When KIrAu3C6N6 (space group P312) is calculated with vdW-DF2, the atomic volume is 19.7 Å³ per atom. We ran CHGNet 0.3.0 (machine-learned potential) on La2Pd4Pt2Al (space group C2/m) (+1.2% uniaxial strain along [001]) and found that its atomic volume is 19.5 Å³ per atom. When WCu₃ (space group #225) (biaxially strained by -1.2% in the (001) plane) is calculated with r²SCAN, the atomic volume is 12.6 Å³ per atom. We ran Stillinger-Weber (force field) on 9R-zinc monosulfide and found that its atomic volume is 19.7 Å³ per atom. As measured, ZnS (P63mc) has a volume of 19.81 Å³/atom (diffraction). When Pb₃Sb₂O₈ (space group #12) is calculated with rev-vdW-DF2, the atomic volume is 16.3 Å³ per atom. We ran MACE-MPA-0+D3(BJ) (machine-learned potential) on AuCl3 (space group P21/c) and found that its atomic volume is 27.0 Å³ per atom. Experiment gives AuCl3 (P21/c) a volume of 26.81 Å³/atom (diffraction). When Zr₃S (space group #182) is calculated with MS1, the atomic volume is 21.7 Å³ per atom. When CdHg₃S₂Te₂ (space group #160) (under uniaxial strain of +2% in the [1-100] direction) is calculated with MS-PBEl, the atomic volume is 31.1 Å³ per atom.